Simulation summary

Sc2NiGe6 (#64), pH: 7
functional: a Pourbaix diagram (r2SCAN, with tabulated energies of ions and oxides)
aqueous decomposition free energy ΔG_pbx at 1.23 V and pH 7: 5.55 eV/atom
atomic fraction lost to dissolution or gas evolution at pH 7 and 1.23 V (excluding O and H): 56 %
V(O-containing solid products)/V(parent) at pH 7, E = 1.23 V: 0.7